Hf3N4 (space group P2/c, no. 13), (110) slab
functional: r2SCAN meta-GGA
surface energy: 1.46 J/m²

YPO4 (space group P21/c)
functional: HSE06 hybrid DFT
theoretical electronic band gap: 7.66 eV
lab value: YPO4 (I41/amd): optical gap 8.55 eV (powder, 7 K, exciton peak in VUV luminescence excitation spectrum)

Cs3BAs2 (space group C2/c, no. 15), (100) slab
functional: r2SCAN+rVV10
surface energy: 0.33 J/m²

KSr2VO5 (space group I4/mcm, no. 140)
functional: r2SCAN meta-GGA
ρ: 4.12 g cm⁻³
energy relative to competing phases: 93 meV atom⁻¹
cohesive energy (E_coh): 5.40 eV atom⁻¹

HfSi2N4 (space group Pnma, no. 62)
functional: r2SCAN meta-GGA
ρ: 7.91 g cm⁻³
cohesive energy (E_coh): 6.19 eV atom⁻¹

RhSbTe (space group Pnma, no. 62), (011) slab
functional: r2SCAN meta-GGA
surface energy: 0.68 J/m²

Ti24Ta2O53 (space group C2, no. 5)
functional: r2SCAN+U
compression modulus: 199 GPa

Rb3SrIO6 (space group R-3c, no. 167)
functional: r2SCAN meta-GGA
ρ: 4.48 g cm⁻³
energy relative to competing phases: -17 meV atom⁻¹
cohesive energy (E_coh): 3.62 eV atom⁻¹

Re2B3 (space group P-6m2, no. 187)
functional: r2SCAN meta-GGA
rigidity modulus: 273 GPa
Young's modulus of elasticity: 653 GPa

U3Si (space group I4/mcm, no. 140)
functional: r2SCAN meta-GGA
magnetization M: 0.40 μ_B/atom

La4MgSb5 (space group I4/m, no. 87)
functional: r2SCAN meta-GGA
magnetization M: 0.00 μ_B/atom

VO(AsO4)·2H2O (space group Pc, no. 7)
functional: r2SCAN+D4
theoretical electronic band gap: 2.59 eV